r2SCAN meta-GGA gives Y6WO12 in R-3 (+1% uniaxial strain along [0001]) a volume of 14 Å^3/atom. Measurements on unstrained Y6WO12 (R-3) find a volume of 13.45 Å³/atom (diffraction).
HSE06+BSE predicts that Sr2LaTaO6 in C2/m (-1% biaxial strain in the (001) plane) (remark: doubtful) has a binding energy of the lowest Q = 0 exciton of 0.695 eV, an energy of the lowest optically active exciton of 4.851 eV and a refractive index at λ = 589 nm from the Bethe–Salpeter equation of 2.138.
HSE06 hybrid DFT gives Sr$_{2}$ZnAsPO$_{8}$ in #160 an energy at which optical absorption first reaches 10 per micrometre of 5.581 eV, a reflectivity R(λ = 589 nm) of 8.060 %, a refractive index n (λ = 589 nm) of 1.793, an optical extinction coefficient at a wavelength of 589 nm of 0.000, a refractive index n (λ = 193 nm) of 1.944 and an optical extinction coefficient at a wavelength of 193 nm of 0.244.
Stillinger-Weber (force field) predicts that Hg$_{2}$Zn$_{2}$S$_{3}$Te in #160 has a G$_{Hill}$ of 23.52 GPa, a VRH-averaged elastic modulus E of 64.72 GPa, an elastic stiffness constant C$_{11}$ of 130.8 GPa, an elastic stiffness constant C$_{12}$ of 72.54 GPa, an elastic stiffness constant C$_{13}$ of 67.83 GPa and an elastic stiffness constant C$_{33}$ of 110.3 GPa.
r2SCAN meta-GGA gives Li$_{3}$VTe$_{4}$ in #215 a harmonic mean of the directional hole effective masses of 1.122 mₑ.
PET-OMat-S (machine-learned potential) gives Ti$_{2}$Cu$_{7}$ in #69 a lowest zone-center optical phonon frequency (negative if imaginary) of 61.45 1/cm.
HSE06 hybrid DFT predicts that TiZnIn2 in P4/mmm has a calculated energy gap of 0.0 eV.
HSE06+D3 predicts that C$_{6}$F$_{4}$I$_{2}$ in #14 ((001) biaxial strain, ε = -2%) has a first-shell F bond distance (max.) of 1.337 angstrom.